Co2PtNiSi4 (cobalt platinum nickel silicide) (Pm, no. 6), -1% equibiaxial strain in (001) by GGA-PBEsol -> calculated VBM–CBM gap 0.00 eV
SnZrS4 (tin zirconium sulfide), 2D slab by HSE06@PBE -> calculated VBM–CBM gap 1.20 eV
InGaAl4As6 (C222) by r2SCAN+D4 -> calculated VBM–CBM gap 1.77 eV
ordered Hf0.5Ti0.5O2 (Pmn21, no. 31) by GGA-PBE -> calculated VBM–CBM gap 3.39 eV; vs experimental value: Hf0.5Ti0.5O2 (orthorhombic, Pbcn): optical gap 3.42 eV (film, as deposited, indirect allowed transition, XPS Hf:Ti 0.48:0.52, optical absorption)
Sn3N4 (tin nitride) (P31c, no. 159) by GGA-PBEsol -> calculated VBM–CBM gap 0.30 eV; vs experimental value: Sn3N4 (γ, spinel, Fd-3m): band gap 1.6 eV (direct, approximate)
AlN (aluminum nitride) (Fm-3m, no. 225), -2% equibiaxial strain in (001) by GW (G0W0@LDA) -> calculated VBM–CBM gap 5.81 eV; vs experimental value: unstrained AlN (wurtzite, P63mc): band gap 6.1 eV (0 K)
cubic ZrN, P = 10 GPa by r²SCAN -> calculated VBM–CBM gap 0.00 eV; vs experimental value: ZrN (Fm-3m) at ambient pressure: band gap 0 eV (a metal, no gap)
FeNbS4 (iron niobium sulfide) (P-6m2, no. 187) by r2SCAN+rVV10 -> calculated VBM–CBM gap 0.00 eV
FeTa2O6 (P42/mnm), spins alternating (001) planes by mBJ -> calculated VBM–CBM gap 2.14 eV
ordered Mo0.5W0.5S2 (P-6m2, no. 187) by PBE+D3(BJ) -> calculated VBM–CBM gap 0.81 eV; vs experimental value: Mo0.5W0.5S2 (alloy, P63/mmc): band gap 1.4 eV (photoluminescence at ambient conditions)
La2BiAlO6 (lanthanum bismuth aluminum oxide) (C2/m, no. 12) by DFT-LDA -> calculated VBM–CBM gap 2.31 eV
HgBr (mercury bromide) (I4/mmm, no. 139) by HSE -> calculated VBM–CBM gap 2.77 eV
W2SSe3 (P3m1) by GW (G0W0@LDA) (remark: doubtful) -> calculated VBM–CBM gap 1.19 eV
Ga2Ge2O7 (C2/c, no. 15) by PBE0@PBE -> calculated VBM–CBM gap 5.07 eV
β-NaS (P63/mmc, no. 194), +3% biaxial strain parallel to (11-20), zero out-of-plane strain by GW (G0W0@PBEsol) -> calculated VBM–CBM gap 2.75 eV
intermetallic HgBi3 (I4/mmm, no. 139) by r2SCAN+rVV10 -> calculated VBM–CBM gap 0.00 eV
ZnHgSeTe (R3m) by optB86b-vdW -> calculated VBM–CBM gap 0.00 eV
ordered Ga0.5Al0.5N (P3m1, no. 156) by GW (G0W0@PBE) -> calculated VBM–CBM gap 4.31 eV
SnSb2Se2Te2, 2D slab by RPBE -> calculated VBM–CBM gap 0.28 eV
La2Cs2Sb2O (Imm2, no. 44) by PBE+D3(BJ) -> calculated VBM–CBM gap 0.00 eV
ordered In0.75Ga0.25S, 2D slab, cell parameters taken from In3GaSe4 by MS2 -> calculated VBM–CBM gap 1.57 eV
ordered In0.5Ga0.5Sb (Ima2, no. 46) by GGA-PBEsol -> calculated VBM–CBM gap 0.00 eV; vs experimental value: In0.5Ga0.5Sb (alloy, F-43m): band gap 0.43 eV
1T-HfS2 (P-3m1), +1% biaxial strain in the (0001) plane by PBE+D3(BJ) -> calculated VBM–CBM gap 0.92 eV; vs experimental value: unstrained HfS2 (1T layered, P-3m1): band gap 2.0 eV
In2GaAs3 (P3m1) by r²SCAN (remark: doubtful: so small a gap may close between the k-points) -> calculated VBM–CBM gap 0.08 eV